Computed values

Formula  Space group  System  Theory  Remark  Result  observed
tetragonal O4SiTi  I-4m2  -  MACE-MPA-0 (machine-learned potential)  without LO-TO splitting  highest optical phonon frequency at Γ 1008 cm^-1  -
tetragonal CHfN2Zr2  I4mm  -  r2SCAN  -  electronic DOS in a window of about ±0.2 eV centered on the Fermi energy 0.235 states/eV per atom  -
double perovskite Ba2MgO6W  Fm-3m  -  PBEsol  doubtful  orientationally averaged effective hole mass (harmonic average) 1.643 m₀  -
δ-AuSn  P63/mmc  -  r2SCAN  -  atomic volume 23.0 Å^3/atom  volume = 22.35 Å³/atom (diffraction)
AlB2-type B2Y  -  -  PBE  -  atomic volume 12.1 Å^3/atom  volume = 12.12 Å³/atom (diffraction)
C15 ZrZn2  Fd-3m  -  WC  -  electronic DOS in a window of about ±0.2 eV centered on the Fermi energy 1.228 states/eV per atom  -
face-centered cubic Ti  -  -  PBE  -  electronic DOS in a window of about ±0.2 eV centered on the Fermi energy 1.637 states/eV per atom; ⟨v_F⟩ 3.568 10⁵ m/s  -
Cs2AgPCl6  Fm-3m  -  PBEsol  -  computed minimum direct band gap 1.903 eV  -
hexagonal Lu  P63/mmc  -  PBEsol  -  electronic DOS in a window of about ±0.2 eV centered on the Fermi energy 1.646 states/eV per atom; ⟨v_F⟩ 3.130 10⁵ m/s; Voigt–Reuss–Hill shear modulus 35.48 GPa; E_VRH 86.40 GPa; elastic tensor component C11 99.53 GPa; elastic tensor component C12 30.13 GPa  shear modulus = 27.2 GPa (hcp, 300 K), Young's modulus = 68.4 GPa (hcp, 300 K), C11 = 88.96 GPa (hcp, single crystal, 147.4 K), C12 = 32 GPa (single crystal, ultrasonic)
Na2Te  Fm-3m  -2.4% biaxial strain in the (001) plane  PBE0@PBE  -  computed energy band gap 3.58 eV  -
rhombohedral BiSe2Tl  R-3m  -  PBEsol  without LO-TO splitting  highest optical phonon frequency at Γ 144 cm^-1  -
cubic Ag2InY  Fm-3m  -  PBEsol  -  atomic volume 20.3 Å^3/atom  volume = 20.66 Å³/atom (diffraction)
B2 CdSr  -  shear strain of +1.12% between the [001] and [110] directions  RPBE  doubtful: the differences between the cells may be largely numerical noise or rounding  isotropically averaged Drude plasma energy 4.944 eV; direction-averaged resistivity scaling figure of merit (ρ_0λ) 15.07 10⁻¹⁶ Ω m²  -
D022 TaAl3  I4/mmm  -  PBEsol  doubtful  electrical resistivity at 300 K 23.7 μΩ-cm  resistivity = 141.9 μΩ cm
wurtzite CdSe  -  biaxial ε_∥ = -3%, (0001) plane  HSE06@PBE  -  computed energy band gap 1.36 eV  unstrained CdSe (hexagonal, P63mc): band gap = 1.74 eV
antifluorite Na2S  Fm-3m  -3% biaxial strain in the (110) plane  PBEsol  -  atomic volume 21.9 Å^3/atom  unstrained Na2S (Fm-3m): volume = 23.39 Å³/atom (diffraction)
CsAu  Pm-3m  -1.2% uniaxial strain along [001]  PBEsol+D3  doubtful  average electron effective mass 0.22 m₀  -
body-centered cubic Na  -  -  PBEsol  -  electrical resistivity at 300 K 3.6 μΩ-cm  resistivity = 4.2 μΩ cm (DC)
orthorhombic B2NiW2  Immm  -  PBEsol  -  λ_ep 0.268; electron mean free path λ (300 K) 8.075 nm  -
B3 AlAs  -  P = 6 GPa  r2SCAN  -  average electron effective mass 0.30 m₀  AlAs (zincblende, F-43m) at ambient pressure: electron mass = 0.35 m_e (X minimum)
alpha-GeTe  R3m  -2% biaxial strain in the (0001) plane  B3LYP  -  computed energy band gap 1.14 eV  unstrained GeTe (R3m): optical gap = 0.8 eV (crystalline, approximate absorption edge, probably Burstein-shifted above the true gap)
antifluorite Rb2Se  Fm-3m  at 0.5 GPa  PBE+D3  -  computed minimum direct band gap 2.334 eV  -
tetragonal HgO2Rb2  I4/mmm  using the Cs2HgO2 cell parameters  PBEsol  -  average electron effective mass 0.66 m₀  -
beta-N4Si3  -  P63/m symmetry prior to optimization  PBEsol  -  computed minimum direct band gap 4.380 eV  N4Si3 (γ, spinel, Fd-3m): band gap = 5.05 eV
full-Heusler LuNi2Sn  -  -  PET-OMAD-S (machine-learned potential)  -  Voigt–Reuss–Hill shear modulus 43.34 GPa; E_VRH 116.7 GPa; elastic tensor component C11 171.9 GPa; elastic tensor component C12 103.1 GPa; elastic tensor component C44 50.57 GPa; Voigt-Reuss-Hill Poisson ratio ν_VRH 0.346  -
tetragonal MgO3Zn2  I4/mmm  -2.25% [001] uniaxial strain, lateral dimensions fixed  PET-OMat-S (machine-learned potential)  -  strain energy 4.000 meV/atom; uniaxial normal stress (compression negative) -5.943 GPa  -
tetragonal ordered Sc0.5In0.5N  P4/mmm  biaxial ε_∥ = -2%, (001) plane  PBEsol  doubtful  static dielectric constant ε_0 63.4  -
monoclinic As2Nb  C2/m  -  PBEsol  -  atomic volume 17.7 Å^3/atom  volume = 18.01 Å³/atom (295 K, diffraction)
wurtzite BP  P63mc  +2% biaxial strain in the (0001) plane, other dimensions held  GFN1-xTB (tight binding)  -  computed minimum direct band gap 2.581 eV  BP (F-43m): smallest direct gap = 4.25 eV (film, photo- and electroreflectance)
tetragonal Ni2Si2Y  I4/mmm  -  MACE-MPA-0 (machine-learned potential)  -  ΔE_f -0.86 eV per atom  -
dolomite C2CaMgO6  R-3  biaxial ε_∥ = -1%, (0001) plane  PBEsol  -  frequency of the lowest Γ-point optical mode (negative values denote imaginary frequencies) 143.2 cm^-1; directionally averaged lattice thermal conductivity κ_L at 300 K 7.025 W m⁻¹ K⁻¹; 300 K lattice thermal conductivity (LTC) transverse to the c axis 7.473 W m⁻¹ K⁻¹; phonon thermal conductivity along the c-axis at 300 K 6.127 W m⁻¹ K⁻¹; average κ_L at 300 K (isotopically pure) 7.069 W m⁻¹ K⁻¹  unstrained C2CaMgO6 (dolomite, R-3): thermal conductivity = 5.51 W/(m K) (average over directions), thermal conductivity = 4.7 W/(m K) (single crystal, in the basal plane, 298 K), thermal conductivity = 4.3 W/(m K) (single crystal, along c, 298 K)
γ-TiAl  P4/mmm  -  r2SCAN  -  ρλ perpendicular to the c-axis 8.552 10⁻¹⁶ Ω m²; ρλ product along [001] 10.91 10⁻¹⁶ Ω m²  -